First-principles data

Q: What does r²SCAN give for Si4C3Ge [P-43m] (-0.5% biaxial strain in the (001) plane)?
A: The calculated band-gap energy is 0.00 eV.

Task: estimate the HSE result for Mg2CdHgZnS5 [Cm].
Answer: calculated band-gap energy 2.52 eV

Task: estimate the HISS result for Er3InN [Pm-3m].
Answer: calculated band-gap energy 0.00 eV

Q: What does HSE give for La4Se3SF4 [Fmm2, no. 42]?
A: The calculated band-gap energy is 2.26 eV.
In experiments on LaFS0.25Se0.75 (alloy, P4/nmm), the band gap is 2.28 eV (diffuse reflectance).

Task: estimate the DFT-LDA result for ZrBr4 [P2/c].
Answer: calculated band-gap energy 2.81 eV

Q: What does SCAN0 give for InB2N3 [P3m1, no. 156]?
A: The calculated band-gap energy is 2.04 eV.

Task: estimate the GGA-PBEsol result for AlVCl6 [R-3].
Answer: calculated band-gap energy 0.00 eV

Task: estimate the HSE result for AuPbBi [P3m1, no. 156] (constrained to the AuSnBi lattice).
Answer: calculated band-gap energy 0.00 eV

Q: What does GGA-PBEsol give for Ga3P2As [P-4m2, no. 115]?
A: The calculated band-gap energy is 1.24 eV.

Q: What does HSE give for LiAg2Al3O6 [C2/m, no. 12]?
A: The calculated band-gap energy is 3.37 eV.

Task: estimate the MN12-SX result for SrMg2N2 [P-3m1, no. 164].
Answer: calculated band-gap energy 3.08 eV

Task: estimate the SG4 result for ZrRhNiCu [Pmmm, no. 47].
Answer: calculated band-gap energy 0.00 eV

Q: What does LAK give for SrMgScPt2 [F222, no. 22]?
A: The calculated band-gap energy is 0.00 eV.

Q: What does DFT-LDA give for LaYAl2In2 [P-3m1, no. 164] (constrained to the LaYZn2In2 lattice)?
A: The calculated band-gap energy is 0.00 eV.

Q: What does sX-LDA give for Zn4SeSPo2 [I-4, no. 82]?
A: The calculated band-gap energy is 1.07 eV.

Q: What does evGW@r²SCAN give for GaAl4P2As3 [R3m]?
A: The calculated band-gap energy is 1.94 eV.